Calculated properties

Task: estimate the DFT-r2SCAN result for ordered Ba0.5Sr0.5Au3Ga2 (P6/mmm) (remark: doubtful: the k-mesh, or the interpolation on it, may be too coarse).
Answer: lattice parameter along the a axis 5.977 Å, c lattice constant 8.202 Å, average nearest-neighbor distance around Sr (CN = 18) 3.558 Å and average nearest-neighbor distance around Ba (CN = 18) 3.574 Å

Task: estimate the DFT-HSE06 result for trilithium tantalate (Pmn21).
Answer: volume per atom 11 Å^3/atom
In experiments on Li3TaO4 (C2/c), the volume is 9.43 Å³/atom (293 K, diffraction).

Task: estimate the DFT-PBEsol result for phosphorus substituting for carbon (4-fold site) in Al6C3N2 (R-3m) (1 in 12).
Answer: calculated electronic gap between occupied and empty levels 0.000 eV

Task: estimate the DFT-PBEsol result for O substituting for N (site 3 of 3) in Hf5NbN6 (P-6m2) (1 in 24).
Answer: N(E) within ~0.4 eV of EF 0.280 states/eV per atom

Task: estimate the DFT-HSE06 result for Cu substituting for Mn in a sheet of HMnCl3 (1 in 6) (remark: not the ground state; doubtful).
Answer: calculated max. energy gap near EF 2.671 eV, calculated electronic gap between occupied and empty levels 1.950 eV, total spin magnetic moment of the cell 24 Bohr magnetons and maximum spin magnetic moment on a single atom 4.580 Bohr magnetons

Q: What does mBEEF give for a neutral native strontium interstitial in YSr4Se5 (I4/m) (30-atom cell, from the pure elements) (remark: doubtful: it includes the strain energy of another functional's geometry)?
A: The energy of formation is 5.4 eV.

Q: What does DFT-HSE06 give for bismuth substituting for molybdenum (site 2 of 5) in ordered TaW0.5Mo2.5N4 (P3m1) (20% Bi)?
A: The N(E) within ~0.4 eV of EF is 0.319 states/eV per atom.

Q: What does rVV10 give for a 2D form of Pt4HfS4Se6 (Cm) (2 layers)?
A: The cleavage energy is 0.4 J/m^2.

Task: estimate the DFT-r2SCAN result for a neutral missing calcium atom (site 2 of 3) in VCa5O6 (C2/m) (36-atom cell) (remark: not the ground state).
Answer: mean radial displacement of the defect's first coordination shell (positive outward) 0.186 Å and max. displacement of host atoms 0.331 Å

Q: What does DFT-r2SCAN give for Co4FeCuSe8 (I-4m2) (remark: not the ground state)?
A: The maximum spin magnetic moment on a single atom is 3.282 Bohr magnetons.

Task: estimate the DFT-r2SCAN result for Mn2FeInN (P4/mmm).
Answer: N(E) within ~0.4 eV of EF 0.593 states/eV per atom, spin polarisation in the vicinity of the Fermi level -43.09 % and maximum spin magnetic moment on a single atom 3.274 Bohr magnetons

Task: estimate the DFT-PBEsol result for vanadium substituting for zinc in zinc gallium oxide spinel (1 in 4) (remark: doubtful: the moment doesn't fit the electron count, so bands are partly filled on this k-mesh).
Answer: total spin magnetic moment of the cell 2.396 Bohr magnetons and maximum spin magnetic moment on a single atom 1.827 Bohr magnetons

Task: estimate the DFT-HSE06 result for the (11-20) surface of RuCo2PtAl4 (R-3m) (6.2 Å film).
Answer: N(E) within ~0.2 eV of EF 0.378 states/eV per atom

Task: estimate the DFT (LDA) result for ordered Zn0.6Cd0.2Hg0.2Se0.2Te0.8 (Pm).
Answer: calculated band-gap energy 0.0 eV

Task: estimate the DFT-r2SCAN result for RuLa3Te (010) (C2/m) (4.3 Å film).
Answer: γ_surf 0.7 J/m^2

Q: What does DFT-PBEsol give for a neutral N vacancy in Sc3N2 (P-3m1) (35-atom cell)?
A: The N(E) within ~0.4 eV of EF is 0.457 states/eV per atom.